First-principles data

r2SCAN+SOC run on ZrIr₃B₄ (No. 176), hafnium-on-zirconium substitution (Hf_Zr), 25% Hf finished: density of states within about 0.4 eV of the Fermi level = 0.274 states/eV per atom
HSEsol run on VSnS₄(110) (No. 74), 7.4 Å film (remark: doubtful: it includes the strain energy of another functional's geometry) finished: surface energy = 0.31 J/m2
DFT-PBEsol run on LaCoO₃(001) (No. 62), 5.4 Å film finished: work function = 4.55 eV
DFT-PBEsol run on ZrPd₂Cu (No. 59) finished: bulk modulus = 178 GPa
DFT-PBEsol run on Ba₂AuGa₃Al₄ (No. 115), neutral antisite aluminum on the gallium sublattice (Al_Ga) (5-fold site), 30-atom cell, from the pure elements finished: formation energy = 0.44 eV
DFT (LDA) run on AgIn₄AlTe₈ (No. 111) finished: elastic constant C13 = 29.37 GPa, elastic constant C33 = 48.13 GPa, elastic constant C44 = 21.54 GPa, Poisson's ratio (Hill average) = 0.305
DFT-PBEsol run on Al(001), 6.0 Å film finished: surface energy = 1.14 J/m2 [experiment: Al (Fm-3m): mean surface energy = 1.14 J/m² (in ultra high vacuum or helium)]
DFT-HSE06 run on YScPt (P-62m), (10-10) surface, 12.2 Å film finished: work function = 2.81 eV
rVV10 run on NbWMoS₆ (No. 156), neutral interstitial sulfur (Sᵢ), 36-atom cell, from the pure elements (remark: doubtful: the cell, or its vacuum, may be too small for this result) finished: formation energy = 2.30 eV
DFT-PBEsol run on BaPtNiAl₅(010) (No. 44), 14.4 Å film finished: work function = 3.56 eV
PBEsol+DMFT run on NiGe(001) (No. 129), 14.4 Å film finished: largest lasting moment of a d shell in the paramagnet = 0.057 μB, largest instantaneous moment of a d shell = 0.990 μB, mass enhancement of the quasiparticles = 1.138
DFT-PBEsol run on Cu₃Al (No. 223) finished: density of states within about 0.4 eV of the Fermi level = 0.275 states/eV per atom
PBEsol+U run on HfO2 (P42/nmc), Gd substituting for Hf, 1 in 8 finished: net spin moment of the cell = 6 μB, largest spin moment on one atom = 6.834 μB
DFT (LDA) run on Mg₂Ga₂S₂Se₃ (No. 164), two-dimensional structure, 2 layers finished: ionization potential = 5.11 eV
PBEsol+DMFT run on Cr₂Fe₅ (No. 139) finished: largest lasting moment of a d shell in the paramagnet = 1.799 μB, largest instantaneous moment of a d shell = 2.344 μB
SCAN run on Pb₄S₃Te (No. 6), neutral interstitial tellurium (Teᵢ), 32-atom cell finished: calculated widest gap near the Fermi level = 0.620 eV, calculated gap between filled and empty levels = 0.620 eV
DFT-r2SCAN run on TiPd2In (Fm-3m), (110) surface, 9.0 Å film finished: surface energy = 1.42 J/m2
DFT-PBEsol run on CaNiSi₂(112̄0) (No. 194), 7.7 Å film finished: surface energy = 1.24 J/m2
SG4 run on ScNiSn (No. 216), platinum-on-nickel substitution (Pt_Ni), 1 in 8 finished: density of states within about 0.4 eV of the Fermi level = 0.897 states/eV per atom
DFT-PBEsol run on Cu2GeTe3 (Cm), Sn substituting for Ge, 1 in 5 finished: density of states within about 0.4 eV of the Fermi level = 0.237 states/eV per atom
HSE12s run on Lu₂C₃N₆ (No. 155) finished: volume = 15.4 Å³/atom [experiment: volume = 15.16 Å³/atom (293 K, diffraction)]
DFT-PBEsol run on Sc₄C₂F₃, two-dimensional structure finished: density of states within about 0.4 eV of the Fermi level = 0.285 states/eV per atom
HSE06+D3(BJ) run on CuS2C2O6F6 (P-1), sheet, 2 layers finished: ionization potential = 8.55 eV
SCAN+rVV10 run on Hf3Si (I4/mmm), (100) surface, 4.1 Å film finished: calculated band gap = 0.00 eV
PET-OMat-S (machine-learned potential) run on BaGaAlTe₄ (No. 125) finished: lowest optical phonon at the zone centre (negative if imaginary) = 26.52 cm⁻¹
HISS run on β-TeI, two-dimensional structure, 2 layers finished: ionization potential = 6.68 eV
SevenNet-l3i5 (machine-learned potential) run on InCuHfSe3 (Cmcm), Pb substituting for In, 1 in 6 finished: substitution energy = 0.03 eV
EAM (force field) run on FePt₄Pd (No. 123) finished: volume = 14.2 Å³/atom
DFT-HSE06 run on LaAu₂AgAl₂(112̄0) (No. 164), 11.0 Å film finished: density of states within about 0.2 eV of the Fermi level = 0.404 states/eV per atom
r2SCAN+rVV10 run on Co4CuGa5 (P4/mmm) finished: density of states within about 0.2 eV of the Fermi level = 0.413 states/eV per atom, spin polarisation near the Fermi level = 13.65 %, largest spin moment on one atom = 0.704 μB
DFT-PBEsol run on BaNi3Ga2 (P-1), Rb substituting for Ba, 1 in 4 finished: substitution energy = 1.67 eV
SevenNet-l3i5 (machine-learned potential) run on SrGa₆ (No. 125) finished: volume = 21.1 Å³/atom